| crystal | space group | system | expt. | theory | remark | result |
|---|---|---|---|---|---|---|
| ottemannite Sn2S3 | Pnma | - | - | the study of doping limits (r2SCAN+rVV10, against HSE06's band edges) | - | n-type doping limit below the conduction-band bottom -0.079 eV; p-type doping limit above the valence-band top -0.04 eV |
| chalcopyrite MgSnP$_{2}$ | - | - | - | DFT (r2SCAN) | - | formation energy -0.4 eV per atom |
| Zr3O | R-3c | (01-12) surface | - | r2SCAN+rVV10 | - | surface energy 2.2 J/m² |
| Hf$_{4}$Co$_{7}$Ge$_{6}$ | Im$\bar{3}$m | - | - | DFT (r2SCAN) | - | magnetic moment 0.1 μB per atom |
| AgTa$_{2}$Te$_{4}$ | C2/m | - | - | hybrid DFT (HSE06) | - | calculated band gap 0.0 eV |
| Mn$_{2}$Al$_{3}$Si$_{2}$ | Cm | - | - | DFT (r2SCAN) | - | largest atomic moment 0.94 μB; magnetisation 0.00 T; size of the spin polarisation at Fermi level 0.00 %; lead of parallel spins over the best other order -9 meV per magnetic atom |
| LaCo$_{5}$P$_{3}$ | Cmcm | - | - | DFT (r2SCAN) | - | volume 13 Å³ per atom |
| CuRh$_{2}$Te$_{4}$ | Fd$\bar{3}$m | (311) surface | - | DFT (r2SCAN) | - | surface energy 0.7 J/m² |
| CdSe | P4/nmm | - | CdSe (P63mc): formation enthalpy -136.1 kJ/mol (298 K) | r2SCAN+rVV10 | - | formation energy -0.6 eV per atom |
| Ga11TiSe30 | P1 | - | - | r2SCAN+rVV10 | - | shear modulus 14 GPa; Young's modulus 35 GPa |
| Hf2NbC2 | C2/m | - | - | DFT (r2SCAN) | - | bulk modulus 198 GPa |
| Al$_{7}$C$_{3}$N$_{3}$ | P6$_{3}$mc | - | - | DFT (r2SCAN) | - | bulk modulus 184 GPa |
| Lu2Se2S | Fddd | - | - | G0W0@r2SCAN | - | calculated band gap by G0W0 2.63 eV |
| La$_{2}$Ni$_{9}$Al | Cmmm | - | - | DFT (r2SCAN) | - | density 8.07 g/cm³; energy above competing phases 4 meV/atom; cohesive energy 4.77 eV/atom; states at Fermi level 0.70 per eV per atom |
| La2Ir3Al5 | Ibam | - | - | DFT (r2SCAN) | - | shear modulus 50 GPa; Young's modulus 132 GPa |
| RbCdCl3 | Pnma | - | - | hybrid DFT (HSE06) | - | calculated least direct gap 5.24 eV |
| CrAs | P63/mmc | (10-12) surface | - | DFT (r2SCAN) | - | surface energy 1.2 J/m² |
| MgV$_{2}$O$_{4}$ | I4$_{1}$/a | - | MgV2O4 (Fd-3m): volume 10.66 Å³/atom (diffraction) | r2SCAN+U | - | volume 11 Å³ per atom |
| NaLi$_{6}$Au$_{5}$ | Immm | - | - | DFT (r2SCAN) | - | formation energy -0.5 eV per atom |
| Ba$_{2}$Mg$_{17}$ | R$\bar{3}$m | - | - | r2SCAN+rVV10 | - | bulk modulus 33 GPa |
| TiSn$_{2}$Se$_{4}$ | Pbam | - | - | r2SCAN+rVV10 | - | density 5.34 g/cm³; energy above competing phases 62 meV/atom; cohesive energy 4.01 eV/atom |
| Ti$_{2}$NiSi$_{2}$ | P4/mbm | - | - | DFT (r2SCAN) | - | mean surface energy of the equilibrium shape 2.07 J/m²; flatness of the equilibrium shape 1; elongation of the equilibrium shape 1.07; sphericity of the equilibrium shape 0.96; formation energy of a 5 nm particle -0.541 eV per atom |
| C$_{6}$O$_{3}$N$_{6}$ | P2$_{1}$/c | - | - | r2SCAN+rVV10 | - | hole self-trapping energy 0.131 eV; depth of the self-trapped hole's level 0.47 eV |
| KGe$_{3}$As$_{3}$ | Pbam | - | - | r2SCAN+rVV10 | - | shear modulus 19 GPa; Young's modulus 47 GPa |
| MnFeGa$_{2}$ | Fm$\bar{3}$m | nonmagnetic calculation | - | DFT (r2SCAN) | - | formation energy 0.3 eV per atom |
| Hf$_{4}$ZrC$_{4}$ | P$\bar{1}$ | - | - | DFT (r2SCAN) | - | bulk modulus 201 GPa |
| Cu2ZnSnS4 | I-42m | (110) surface | - | r2SCAN+rVV10 | may be polar | surface energy 0.7 J/m² |
| Li$_{2}$TeS$_{3}$ | P2$_{1}$/c | - | band gap 1.95 eV (powder, diffuse reflectance) | hybrid DFT (HSE06) | - | calculated band gap 1.8 eV |
| NaInTe$_{2}$ | Ibam | nonmagnetic calculation | NaInTe2 (I4/mcm): volume 31.53 Å³/atom (diffraction) | DFT (r2SCAN) | - | volume 32 Å³ per atom |
| Ag2HgSiTeS3 | Cm | - | - | DD-RSH-CAM with spin-orbit coupling | - | calculated excess of the least direct gap over the band gap by DD-RSH-CAM 0.21 eV |
| NaNdPt4 | F-43m | - | - | r2SCAN+rVV10 | - | bulk modulus 164 GPa |
| Ca$_{7}$Zn$_{24}$PtO$_{32}$ | P1 | - | - | B3LYP | - | magnetic moment 0.0 μB per atom |